Calculated properties

| Crystal | Space group | Case | Method | Remark | Cell volume per atom [Å3/atom] | measured |
|---|---|---|---|---|---|---|
| Ni | - | - | EAM (force field) | - | 10.9 | volume = 10.94 Å³/atom (293 K, diffraction) |
| rhombohedral ordered InAs0.25Sb0.75 | R3m, No. 160 | - | PBEsol | - | 33.0 | - |
| tetragonal ordered Sc0.5Ga0.5N | P4/mmm, No. 123 | - | PBEsol | - | 10.5 | - |
| SnGe3SSe3 | Pmm2 | -1.5% uniaxial strain along [001] | PET-OMat-S (machine-learned potential) | - | 24.0 | - |
| orthorhombic GaAl2P2As | Imm2, No. 44 | - | revPBE | - | 22.2 | - |
| tetragonal CaCu2GeSe4 | I-4, No. 82 | - | PBE+D3 | - | 24.6 | - |
| tetragonal InSi2NbO8 | I-4m2, No. 119 | - | PBEsol | - | 10.6 | - |
| hexagonal Cd3B2Ge3C2 | P-6m2, No. 187 | - | PBEsol | - | 15.3 | - |
| orthorhombic TiO2 | Pnma, No. 62 | +1.5% biaxial strain in the (001) plane | Buckingham (force field) | doubtful: it relaxed to a cell whose proportions differ from the given one's by over 8% | 17.3 | unstrained TiO2 (P42/mnm): volume = 10.41 Å³/atom (diffraction) |
| cubic Rb2PtI6 | Fm-3m, No. 225 | +1.5% biaxial strain in the (001) plane | r2SCAN | - | 41.4 | unstrained Rb2PtI6 (Fm-3m): volume = 39.20 Å³/atom (diffraction) |
| rhombohedral ordered Mg0.5Zn0.5O | R3m, No. 160 | at 6 GPa | rigid-ion Morse (force field) | - | 11.4 | - |
| monoclinic Sc5YN6 | C2/m, No. 12 | - | PET-OMat-S (machine-learned potential) | - | 12.1 | - |
| cubic MgCu3O4 | P-43m, No. 215 | at 16 GPa | PBE | - | 10.7 | - |
| tetragonal TaVO5 | I4mm, No. 107 | at 12 GPa | PET-OMat-S (machine-learned potential) | - | 16.0 | TaVO5 (Pnma) at ambient pressure: volume = 16.19 Å³/atom (diffraction) |
| monoclinic TiSn3Se8 | P2/m, No. 10 | +1.5% biaxial strain in the (100) plane | vdW-DF2 | doubtful: it relaxed to a cell whose proportions differ from the given one's by over 8% | 28.9 | - |
| Pb4Zn2SeTe5 | Pm | - | PET-MAD-S 1.6 (machine-learned potential) | - | 33.6 | - |
| YSc2AlN4 | I4/mmm | - | revPBE | - | 11.9 | - |
| cubic ordered GaSb0.75P0.25 | P-43m, No. 215 | - | PBE+D3(BJ) | - | 26.5 | - |
| Cd2HgS3 | Imm2 | - | PBE | - | 26.5 | - |
| GaNbC2 | P63mc | -1.5% biaxial strain in the (11-20) plane | MACE-MPA-0 (machine-learned potential) | doubtful: it relaxed to a cell whose proportions differ from the given one's by over 8% | 12.7 | - |
| rhombohedral CrBi2SnO6 | R3, No. 146 | - | SevenNet-0 (machine-learned potential) | - | 14.0 | - |
| orthorhombic Ba3ZrTi2O9 | Amm2, No. 38 | -2% uniaxial strain along [100] | rigid-ion Morse (force field) | doubtful | 13.4 | - |
| rhombohedral SrZrPd2Bi2 | R3m, No. 160 | -0.5% uniaxial strain along [1-100] | PET-OMAD-S (machine-learned potential) | - | 24.7 | - |
| orthorhombic TiTaC2 | Pmmn, No. 59 | +2.4% uniaxial strain along [100] | r2SCAN | - | 10.8 | - |
| orthorhombic ZrGe2O | Cmmm, No. 65 | - | PBEsol | - | 16.4 | - |
| tetradymite-type Sb2SeTe2 | - | -1.6% biaxial strain in the (0001) plane | PET-OMAD-S+D3(BJ) (machine-learned potential) | - | 27.7 | unstrained Sb2SeTe2 (R-3m): volume = 30.32 Å³/atom (302 K, diffraction) |
| hexagonal BN | P-6m2, No. 187 | - | rev-vdW-DF2 | - | 8.8 | BN (F-43m): volume = 5.91 Å³/atom (diffraction) |
| half-Heusler TiCoSb | - | -1.2% biaxial strain in the (111) plane | PET-OMat-S (machine-learned potential) | - | 16.8 | - |
| tetragonal ordered Cd0.5Zn0.5Cl2 | I-4, No. 82 | - | PBEsol | - | 27.7 | - |
| hexagonal WMoP2Br2 | P-6m2, No. 187 | - | PBE+D3(BJ) | - | 17.6 | - |
| tetragonal MnCoPt3Ni3 | P-4m2, No. 115 | - | revPBE | - | 13.4 | - |
| Li2Ag3In3 | Cm | +3% biaxial strain in the (001) plane | PBE | - | 20.0 | - |